Calculated properties

| compound | symmetry | system | theory | remark | result | experimental value |
|---|---|---|---|---|---|---|
| CdHgSTe | P3m1 | - | DFT (PBEsol) | - | formation energy -0.3 eV per atom | - |
| NiCO<sub>5</sub> | P1 | ↑↑↓↓ spin order | DFT-LDA | - | net magnetization 0.0 μB/atom | - |
| K2NiF4-type SnBa<sub>2</sub>O<sub>4</sub> | - | under uniaxial strain of +2% in the [110] direction | DFT-LDA | - | conduction-band effective mass 0.38 m_0 | - |
| BTe | Fmm2 | - | CAM-B3LYP | - | calculated smallest direct gap 6.014 eV | - |
| Pt3SSe5 | P31m | +1.5% uniaxial strain along [11-20] | MN12-SX | - | calculated band-gap energy 0.4 eV | - |
| HfGeO<sub>4</sub> | Cmmm | - | r2SCAN meta-GGA | - | directionally averaged hole effective mass (harmonic mean) 1.659 m_0 | - |
| NiTaTiGe<sub>5</sub> | P4/mmm | - | SevenNet-0 (machine-learned potential) | - | lowest optical-branch frequency at the BZ center (negative for an imaginary mode) -65.28 cm⁻¹ | - |
| BaSrBi4O12 | C2/m | -0.8% biaxial strain in the (001) plane | r2SCAN meta-GGA | - | E<sub>strain</sub> 0.806 meV atom⁻¹; average in-plane stress (σ<sub>xx</sub> + σ<sub>yy</sub>)/2 (tensile > 0) -0.777 GPa | - |
| LiCdBN2 | I-4m2 | - | AM05+U | - | lowest optical-branch frequency at the BZ center (negative for an imaginary mode) 154.5 cm⁻¹; ε<sub>∞</sub> (isotropic average) 3.756; isotropically averaged refractive index n(λ → ∞) 1.938; n<sub>e</sub> − n<sub>o</sub> 0.225 | - |
| CrMo<sub>2</sub>NbN<sub>4</sub> | P3m1 | P3m1 ordering, 4% unlike pairs | DFT (PBEsol) | - | cell volume per atom 10 Å³/atom | - |
| ZnCu<sub>2</sub>RuSc<sub>4</sub> | R-3m | - | HSE06 hybrid DFT | - | electronic density of states near the Fermi level (within about 0.2 eV) 0.513 states/eV per atom | - |
| VNO<sub>2</sub>F<sub>6</sub> | Cmmm | at a pressure of 2 GPa | rev-vdW-DF2 | - | calculated smallest direct gap 3.035 eV | - |
| CdUO<sub>4</sub> | R-3m | (0001) plane strained biaxially by +1.5% | DD-RSH-CAM | - | calculated band-gap energy 4.5 eV | - |
| In<sub>5</sub>IrFe<sub>4</sub> | P4/mmm | - | DFT (PBEsol) | - | net magnetization 0.8 μB/atom | - |
| AlInTi<sub>2</sub> | P4/mmm | +1.6% equibiaxial strain in (100), other strain components zero | r2SCAN meta-GGA | - | mean nearest-neighbor separation 2.851 Å; shortest In–X distance (X in the first shell) 2.895 Å; first-shell In bond distance (max.) 3.085 Å | - |
| Mn<sub>2</sub>CaCs<sub>2</sub>Te<sub>4</sub> | C2/m | - | PET-OMat-S (machine-learned potential) | - | formation energy -0.9 eV per atom | - |
| WMo2 | P-1 | at 10 GPa | r2SCAN meta-GGA | - | cell volume per atom 15 Å³/atom | - |
| half-Heusler TiPtGe | F-43m | - | DFT (PBEsol) | - | directionally averaged hole effective mass (harmonic mean) 0.656 m_0 | - |
| In<sub>2</sub>TeSe | P6<sub>3</sub>mc | - | HSE06+D3 | - | lowest optical-branch frequency at the BZ center (negative for an imaginary mode) 15.09 cm⁻¹ | - |
| TiNBr | R-3m | - | r2SCAN+D3(BJ) | - | Hill-averaged shear modulus G<sub>H</sub> 25.99 GPa; E<sub>VRH</sub> 67.69 GPa; C<sub>11</sub> 176.4 GPa; C<sub>12</sub> 73.57 GPa; C<sub>13</sub> 17.35 GPa | - |
| LiPt<sub>3</sub>Sr<sub>2</sub>As<sub>4</sub> | P-4m2 | - | r2SCAN meta-GGA | - | cell volume per atom 20 Å³/atom | - |
| ScGaN<sub>2</sub> | P-3m1 | - | r2SCAN+rVV10 | - | cell volume per atom 12 Å³/atom | - |
| MgHfNbAg | P4mm | - | PET-MAD-S 1.6 (machine-learned potential) | - | C<sub>44</sub> 52.10 GPa; ν<sub>VRH</sub> 0.396; polycrystalline P-wave velocity 3.713 km s⁻¹; transverse wave speed c<sub>T</sub> in a polycrystalline solid 1.540 km s⁻¹; Debye temperature from elastic constants 193.4 K | - |
| RhCo<sub>4</sub> | I4/m | at a pressure of 16 GPa | PBEsol+SOC | - | electronic density of states near the Fermi level (within about 0.2 eV) 1.559 states/eV per atom; maximum local spin moment 1.513 μB; maximum absolute m<sub>orb</sub> over all atomic sites 0.064 μB | - |
| Ag<sub>2</sub>Ta<sub>3</sub> | I4/mmm | - | EAM (force field) | doubtful: it relaxed to a cell whose proportions differ from the given one's by over 8%; without LO-TO splitting | highest optical phonon frequency at Γ 153 cm⁻¹ | - |
| SbGaS<sub>3</sub> | R3m | - | vdW-DF2 | - | calculated smallest direct gap 1.023 eV | - |
| Zr<sub>3</sub>Ba<sub>4</sub>O<sub>10</sub> | I4/mmm | - | SevenNet-l3i5+D3(BJ) (machine-learned potential) | - | cell volume per atom 16 Å³/atom | - |
| Al<sub>3</sub>In<sub>2</sub>AsP<sub>4</sub> | R3m | (0001) plane strained biaxially by -0.8% | HSE06 hybrid DFT | - | conduction-band effective mass 0.34 m_0 | - |
| Pd<sub>2</sub>S<sub>3</sub> | R-3m | - | optB88-vdW | - | C<sub>33</sub> 92.71 GPa; C<sub>44</sub> 40.76 GPa; ν<sub>VRH</sub> 0.313 | - |
| C2N2O6S2 | C2/c | at 1.5 GPa | r2SCAN+rVV10 | - | calculated smallest direct gap 4.112 eV | - |
| Sn<sub>2</sub>Hg<sub>2</sub>Sr | P2<sub>1</sub>/m | - | HSE06 hybrid DFT | - | cell volume per atom 29 Å³/atom | - |
| BaSbO<sub>3</sub> | C2/m | - | DFT (PBEsol) | without LO-TO splitting | highest optical phonon frequency at Γ 568 cm⁻¹ | BaSbO3 (breathing-distorted cubic perovskite, Fm-3m): highest zone-centre phonon 672 cm⁻¹ (powder, Raman scattering) |